Benchmark for Rb3AuGe4 (Pmmn)

Volume
- calculated, MACE-MPA-0 (machine-learned potential): 33.96 Å³/atom
- calculated, PBE: 34.56 Å³/atom
- calculated, PET-OMat-S+D3(BJ) (machine-learned potential): 31.97 Å³/atom
- calculated, r²SCAN+rVV10: 32.28 Å³/atom
- calculated, LDA: 30.55 Å³/atom
- calculated, PBEsol: 32.22 Å³/atom
- calculated, r²SCAN: 33.22 Å³/atom
- calculated, HSE06: 33.9 Å³/atom
- expt.: 32.68 Å³/atom (diffraction)